rock-salt SnSb (Fm-3m): calculated and measured properties

Lattice constant a. Calculations give 6.089 Å with DFT (PBEsol), 6.139 Å with r2SCAN meta-GGA and 6.181 Å with DFT (PBE). In the lab it is 6.142 Å (cubic B1).

Density. Calculations give 6.91 g/cm³ with r2SCAN meta-GGA, 7.02 g/cm³ with vdW-DF-cx, 6.74 g/cm³ with DFT (PBE), 7.02 g/cm³ with r²SCAN+rVV10 and 7.075 g/cm³ with DFT (PBEsol). Measurements give 6.94 g/cm³ (B1).

Volume. Calculations give 28.89 Å³/atom with r2SCAN meta-GGA, 29.67 Å³/atom with SevenNet-l3i5 (machine-learned potential), 28.12 Å³/atom with PET-OMAD-S (machine-learned potential), 29.73 Å³/atom with PW91, 28.21 Å³/atom with DFT (PBEsol), 31.17 Å³/atom with LAK, 28.53 Å³/atom with SCAN, 27.58 Å³/atom with DFT-LDA, 29.07 Å³/atom with optB86b-vdW, 28.53 Å³/atom with HSE06 hybrid DFT, 26.98 Å³/atom with PBEsol+D3(BJ), 28.64 Å³/atom with AM05, 29 Å³/atom with vdW-DF-C09 and 29.63 Å³/atom with DFT (PBE). Experiment gives 28.79 Å³/atom (diffraction).